Computed values

S3 Se1 Te2 Zn6 in P3m1 (biaxially strained by +1.6% in the (0001) plane, cell otherwise fixed) was studied in Stillinger-Weber (force field), where its strain energy per atom equals 9.130 meV per atom and its average in-plane stress (tensile positive) equals 3.718 GPa.
Within GGA-PBEsol, intermetallic MnFeCo4Ni2 in P3m1 (biaxially strained by +2% in the (0001) plane, cell otherwise fixed) is found to have a N(E) within ~0.2 eV of EF of 1.143 states/eV per atom, a spin polarization near EF of -32.91 %, a max. atomic spin moment ms of 2.434 μ_B, a strain energy per atom of 14.05 meV per atom and an average in-plane stress (tensile positive) of 10.13 GPa.
Ru2FeNiSi8 (ruthenium iron nickel silicide) in R3m was studied in SevenNet-l3i5 (machine-learned potential), where its lowest ω_opt(Γ) (< 0 if imaginary) equals 72.69 1/cm.
Pb2 S2 Se1 Sn1 in I4mm was studied in r2SCAN+rVV10, where its ΔEf equals -0.62 eV atom⁻¹.
Al1 As1 Ga2 N2 in P3m1 was studied in MACE-MPA-0 (machine-learned potential), where its lowest ω_opt(Γ) (< 0 if imaginary) equals 43.10 1/cm.
Within PBEsol+SOC, ordered Ta0.5Nb0.5Si0.75Ge0.25 in Pm (-1.5% biaxial strain parallel to (001)) is found to have a N(E) within ~0.2 eV of EF of 0.365 states/eV per atom.
Within GGA-PBE, intermetallic Be15Nb6Mn8 in Fm-3m is found to have an average volume per atom of 11.1 Å3/atom.
Within HSE06@PBE, Ge1 Li1 O5 Ta1 in C2/c (ε_[010] = +2.4%, uniaxial) is found to have a computed Eg (direct) of 5.794 eV.
cubic Rb2Se was studied in GGA-PBE (remark: without LO-TO splitting), where its highest phonon wavenumber at q = 0 (without LO–TO splitting) equals 93 1/cm.
Within LDA, Pt1 S2 Se2 Sn1 in P2/m is found to have a computed Eg of 0.18 eV.
S1 Te1 W1 in R3m was studied in LDA, where its computed Eg equals 0.59 eV.
Within GGA-PBEsol, TaNbO5 in P21/m (+1.12% shear strain between [100] and [010]) is found to have a computed Eg of 2.08 eV.
Within GGA-PBEsol, rutile WO2 in P42/mnm is found to have a N(E) within ~0.2 eV of EF of 0.307 states/eV per atom.
intermetallic TaZrMo4 in F-43m (at 10 gigapascals) was studied in BLYP, where its N(E) within ~0.2 eV of EF equals 0.721 states/eV per atom.
Ge1 O6 Si2 in C2 was studied in mBJ, where its conduction-band effective mass equals 0.64 m0.
Within PET-OMAD-S (machine-learned potential), PtCu4Al2 in R3m is found to have a bulk elastic modulus of 139 GPa.
ordered Ta0.5Nb0.5As0.5P0.5 in Imm2 (-1.2% biaxial strain parallel to (010)) was studied in r²SCAN, where its N(E) within ~0.2 eV of EF equals 0.150 states/eV per atom, its mean Fermi velocity ⟨vF⟩ equals 3.534 10⁵ m/s, its strain energy per atom equals 4.452 meV per atom and its average in-plane stress (tensile positive) equals -3.517 GPa.
c-BN was studied in GGA-PBE, where its computed Eg (direct) equals 8.788 eV. In the lab, BN (hexagonal (layered), P63/mmc) shows a smallest direct gap of 6.42 eV (film, 300 K, photocurrent excitation spectroscopy).
Au2 Ge1 Pb1 Se4 in I-4 was studied in PET-MAD-S 1.6 (machine-learned potential), where its average volume per atom equals 28.1 Å3/atom.
Within rigid-ion Morse (force field), Ge1 O4 Ti1 in Pmmm is found to have an average volume per atom of 9.9 Å3/atom.
3C-SiC in F-43m (-1% biaxial strain parallel to (111)) was studied in GW (G₀W₀@LDA), where its computed Eg (direct) equals 5.643 eV. Experimentally, unstrained SiC (cubic, F-43m) has a smallest direct gap of 6.0 eV (300 K).
Within optB88-vdW, Cr1 I1 P1 in P-6m2 is found to have a magnetization M of 1.00 Bohr magnetons per atom.
RuNbO4 (ruthenium niobium oxide) in P2_1/c was studied in SevenNet-0 (machine-learned potential), where its average volume per atom equals 10.6 Å3/atom.
LaTeCl in P4/nmm (-1.2% uniaxial strain along [110]) was studied in SCAN, where its average volume per atom equals 28.5 Å3/atom.